DFT results

Formula & Symmetry & Case & experimental value & Functional & Remark & Result \\
\hline
monoclinic As$_3$Ga$_4$P & Cm, #8 & - & - & AM05 & doubtful: it includes the strain energy of another functional's geometry & energy of formation -0.33 eV per atom \\
monoclinic HfO$_4$Ti & Pc, #7 & - & - & MACE-MPA-0 (machine-learned potential) & - & volume 11.1 Å³ per atom \\
MgCdSn2O4 & Pm & - & - & MACE-MPA-0 (machine-learned potential) & without LO-TO splitting & top optical phonon 480 cm⁻¹ \\
Zr2Ge2SeO & P4mm & - & - & DFT-PBE & - & lowest optical phonon at the zone centre (negative if imaginary) -153.6 cm⁻¹ \\
orthorhombic Ag$_2$CrO$_4$ & Cmcm, #63 & - & Ag2CrO4 (orthorhombic, Pnma): band gap 1.82 eV (powder, UV-vis diffuse reflectance) & HSEsol & - & theoretical band gap 2.07 eV \\
tetragonal Al$_3$As$_2$P & I-4m2, #119 & - & - & DFT (LDA) & - & hole mass (harmonic mean over directions) 0.248 m_e \\
tetragonal O$_6$Sr$_2$TaTi & P4/mmm, #123 & - & - & DFT-r2SCAN & - & volume 12.7 Å³ per atom \\
trigonal Al$_2$InP$_3$ & P3m1, #156 & - & - & PBEsol+D3 & - & volume 22.0 Å³ per atom \\
PdCuP & P-62m & - & - & DFT-PBEsol & - & density 8.425 g/cm³; mean distance to the nearest neighbour 2.370 Å; lattice constant a 6.049 Å; lattice constant c 3.750 Å; mean distance from the Cu site to its 12 nearest neighbours 2.638 Å \\
trigonal ClCuPSb & P3m1, #156 & -2.25% (0001) biaxial strain & - & PBE0 & - & theoretical band gap 1.49 eV \\
orthorhombic AlAs$_4$GaIn$_2$ & Fmm2, #42 & lattice fixed to that of In$_2$GaAlSb$_4$ & - & LAK & - & theoretical band gap 0.00 eV \\
trigonal C$_3$MoSi$_2$ & P3m1, #156 & +1.5% biaxial (0001) strain at constant perpendicular cell length & - & WC & - & density of states within about 0.4 eV of the Fermi level 0.350 states/eV per atom; energy relative to the unstrained cell 8.047 meV/atom; mean in-plane stress, positive in tension 7.404 GPa \\
Mo5B6 & Cmmm & - & - & LDA (VWN) & - & density of states within about 0.4 eV of the Fermi level 0.399 states/eV per atom \\
Ca2ScSbO6 & I4/m & - & - & DFT-PBE & doubtful: it includes the strain energy of another functional's geometry & energy of formation -2.52 eV per atom \\
S$_2$Zr & - & 2D sheet, uniaxial Δa/a$_0$ = +1.5% at fixed transverse dimensions, with a the shortest lattice vector & - & DFT (LDA) & - & lowest optical phonon at the zone centre (negative if imaginary) 162.3 cm⁻¹ \\
monoclinic Pb$_4$S$_2$SeTe & Pm, #6 & - & - & LDA (VWN) & doubtful: the gap is so narrow that the bands may be inverted & mean electron mass 0.23 electron masses \\
trigonal AlGaN$_2$ & P3m1, #156 & -1% (0001) biaxial strain & - & PW91 & doubtful: it includes the strain energy of another functional's geometry & energy relative to the unstrained cell 12.77 meV/atom \\
monoclinic C$_4$Ta$_3$Ti & C2/m, #12 & - & - & LAK & - & density of states within about 0.2 eV of the Fermi level 0.281 states/eV per atom \\
cubic SrTiO3 & Pm-3m & - & band gap 3.2 eV (bulk) & DFT-HSE06 & - & theoretical band gap 3.28 eV \\
orthorhombic HgP$_2$Sr$_2$ & Ibam, #72 & - & - & mBJ & - & hole mass (harmonic mean over directions) 0.419 m_e \\
monoclinic Pb$_3$Si$_3$Sn$_2$ & Cm, #8 & - & - & PET-OMat-S (machine-learned potential) & - & volume 31.8 Å³ per atom \\
hexagonal SSeZr & P6$_3$mc, #186 & - & - & DFT-PBEsol & doubtful & density of states within about 0.2 eV of the Fermi level 0.191 states/eV per atom \\
h-BN & P6$_3$/mmc, #194 & -2% (0001) biaxial strain & BN (hexagonal (h-BN), P63/mmc): smallest direct gap 6.4 eV (film, 300 K, photocurrent spectroscopy) & DFT (LDA) & - & theoretical smallest direct gap 3.527 eV \\
Ti3PtSi4 & Pm & -2% uniaxial strain along [001] & - & DFT-PBEsol & - & density of states within about 0.2 eV of the Fermi level 0.651 states/eV per atom \\